DFT results

Formula  Space group  System  Functional  Volume [Å³/atom]  experiment
Rh3Co4Ni  Pmm2, orthorhombic  -  r²SCAN  12  -
Sb2O3  C2/m, monoclinic  -  HSE06+D3  16  Sb2O3 (Fd-3m): volume = 17.17 Å³/atom (diffraction)
Zn2SiSe4  Fd-3m, cubic  -  GGA-PBEsol  21  -
VCrMnGe  F-43m, cubic  -3.6% uniaxial strain along [110]  PET-OMat-S (machine-learned potential)  12  -